WC predicts that orthorhombic Sr$_{2}$P (Pnnm, #58) has an atomic volume of 37.4 A^3/atom.
PET-MAD-S 1.6 (machine-learned potential) gives hexagonal HfZrCS (P6$_{3}$mc, #186) a Hill-averaged shear modulus G$_{H}$ of 114.7 GPa, a modulus of elasticity (Hill average) of 276.1 GPa, an elastic modulus C$_{11}$ of 287.7 GPa, an elastic modulus C$_{12}$ of 72.82 GPa, an elastic modulus C$_{13}$ of 91.33 GPa and an elastic modulus C$_{33}$ of 312.6 GPa.
DFT (PBEsol) predicts that trigonal Al$_{4}$N$_{2}$PAs (P3m1, #156) (cell parameters taken from Ga$_{4}$N$_{2}$PAs) (remark: without LO-TO splitting) has a top zone-centre optical mode of 678 cm-1.
DFT (PBEsol) gives K2CdThTe4 (P2/m) a lowest zone-center optical phonon frequency (negative if imaginary) of 17.04 cm-1.
DFT (PBEsol) predicts that hcp In (P63/mmc) has a density of states within about 0.2 eV of the Fermi energy of 0.476 states/eV per atom, an average Fermi velocity of 13.35 10⁵ m/s, an orientationally averaged unscreened plasma frequency of 10.08 eV, a basal-plane Drude plasma energy ħω_p of 9.718 eV, an intraband plasma energy for polarisation parallel to the c axis of 10.76 eV and a direction-averaged ρλ of 7.310 10⁻¹⁶ Ω m². Measurements on In (I4/mmm) find a plasma energy of 10.9 eV (unrestricted Drude plus two-Lorentz fit).
MACE-MPA-0 (machine-learned potential) gives CaCrF6 (R-3m) (on the lattice of SrCrF6) (remark: without LO-TO splitting) a top zone-centre optical mode of 544 cm-1.
SevenNet-0 (machine-learned potential) gives tetragonal TaVIr$_{6}$Al$_{4}$ (I4/mmm, #139) (+2.4% uniaxial deformation along [001], cell otherwise fixed) (remark: without LO-TO splitting) a top zone-centre optical mode of 349 cm-1.
rVV10 gives orthorhombic InGaS$_{3}$ (Cmc2$_{1}$, #36) (-1% [100] uniaxial strain) an atomic volume of 23.0 A^3/atom.
DFT (PBEsol) gives tetragonal TiWCu (I4mm, #107) (cell parameters taken from TiWAl) an avg. NN distance r$_{NN}$ of 2.701 Å and a Cu-site bond length averaged over the 10 nearest neighbours of 2.758 Å.
BEEF-vdW gives cubic ZrRuNiZn (F-43m, #216) a density of states within about 0.2 eV of the Fermi energy of 0.347 states/eV per atom and an average Fermi velocity of 3.474 10⁵ m/s.
DFT (PBEsol) gives trigonal Ti$_{2}$Ru$_{3}$Sn (P-3m1, #164) (remark: doubtful: the gap is so narrow that the bands may be inverted) a hole eff. mass (directional harmonic avg.) of 0.257 m_0.
SevenNet-l3i5+D3(BJ) (machine-learned potential) gives orthorhombic Zn$_{2}$SiO$_{4}$ (zinc orthosilicate) (Imma, #74) a formation energy per atom of -1.95 eV atom⁻¹. Experiment gives Zn2SiO4 (willemite, R-3) a formation enthalpy of -1645 kJ/mol (298 K).
DFT (PBEsol) gives Ga5P3Se3 (Pmm2) (remark: doubtful) an average high-frequency dielectric constant of 9.604, a mean κ$_{lat}$ (T = 300 K) of 9.067 W/(m·K), a directionally averaged lattice thermal conductivity at 300 K without isotope scattering of 9.495 W/(m·K) and an orientationally averaged refractive index in the long-wavelength limit of 3.099.
r2SCAN meta-GGA predicts that cubic CuPdAs (F-43m, #216) has a ρ of 8.402 g cm⁻³, an avg. NN distance r$_{NN}$ of 2.505 Å, a lattice parameter a of 5.785 Å and a Cu-site bond length averaged over the 4 nearest neighbours of 2.505 Å.
r2SCAN meta-GGA gives hexagonal VWSe$_{2}$Te$_{2}$ (P-6m2, #187) (remark: doubtful: it includes the strain energy of another functional's geometry) a formation energy per atom of -0.45 eV atom⁻¹.
DFT (PBEsol) gives rhombohedral Hg$_{4}$ZnSeTe$_{4}$ (R3m, #160) a formation energy per atom of -0.19 eV atom⁻¹.